Within DFT-r2SCAN, the (11-20) surface of Sc3InN4 (space group R-3m) (6.4 Å film) is found to have an electron affinity of 2.9 eV.
Within PBE0, an As-for-S substitution in KYS₂ (space group R3̄m, no. 166) (doped with 12.5% arsenic) is found to have a computed widest gap near the Fermi level of 1.942 eV, a computed gap between filled and empty levels of 0.000 eV, a net spin moment of the cell of 1 μB and a largest spin moment on one atom of 0.340 μB. Experiment gives KYS2 (R-3m) an optical gap of 4.01 eV (at room temperature, from photoluminescence excitation spectra, on an Eu-doped single crystal).